First-principles data

ordered Ga0.25Al0.75N (P3m1, trigonal), +2.4% uniaxial deformation along [0001], cell otherwise fixed
functional: DFT-HSE06
theoretical band gap: 4.41 eV
expt.: Ga0.25Al0.75N (alloy, P63mc): band gap = 5.2 eV (film, doped, 295 K, photoluminescence)

ordered W0.5Mo2.5Nb (I4/mmm, tetragonal)
functional: DFT-PBEsol
lowest optical phonon at the zone centre (negative if imaginary): 147.2 cm⁻¹
resistivity from phonons at 300 K (in the basal plane): 4.562 μΩ cm
resistivity from phonons at 300 K (along c): 4.699 μΩ cm
electron-phonon coupling constant λ: 0.266
electrons' mean free path at 300 K: 18.25 nm

Ni2Pd2V (C2/m, monoclinic)
functional: DFT-r2SCAN
volume: 12.7 Å³ per atom

Mg2Na2PSb (P4mm, tetragonal)
functional: DFT-r2SCAN
hole mass (harmonic mean over directions): 0.495 m_e

Rh3ZrB (Pm-3m, cubic)
functional: MACE-MPA-0 (machine-learned potential)
lowest optical phonon at the zone centre (negative if imaginary): 119.8 cm⁻¹

Pb4GeSe3Te2 (R3m)
functional: DFT-PBEsol
remark: without LO-TO splitting
highest zone-center phonon: 151 cm⁻¹

SnHgCuAgTe4 (I-4, tetragonal)
functional: PET-OMAD-S (machine-learned potential)
formation energy: -0.10 eV per atom

CdLiPTe4 (I-4, tetragonal), -2.4% uniaxial deformation along [110], cell otherwise fixed
functional: DFT-r2SCAN
lowest optical phonon at the zone centre (negative if imaginary): 27.50 cm⁻¹